{"formula": "Sc3MnN", "sg": "No. 167", "xc": "GGA-PBEsol", "density [g/cm³]": 4.137, "mean distance to the nearest neighbour [Å]": 2.303, "lattice constant a [Å]": 6.131, "lattice constant c [Å]": 15.08, "mean distance from Mn to its 3 nearest neighbours [Å]": 2.726}
{"formula": "PbCd3Se2S2", "sg": "Cm", "xc": "N12", "hole mass (harmonic mean over directions) [m_e]": 1.075, "shear modulus (Hill average) [GPa]": 10.41, "Young's modulus (Hill average) [GPa]": 27.77, "highest zone-centre vibration of the computed cell [cm⁻¹]": 289.8, "Poisson's ratio (Hill average)": 0.335, "longitudinal speed of sound in a polycrystal [km/s]": 2.704}
{"formula": "perovskite NaOsO3", "xc": "r²SCAN", "calculated band gap [eV]": 0.00, "lab value": "band gap 0.1 eV (extrapolated to 0 K, by optical conductivity)"}
{"formula": "beta-B2O3", "sg": "Cmc21", "case": "(010) surface, 9.2 Å film", "xc": "GGA-PBEsol", "ionization potential [eV]": 7.91}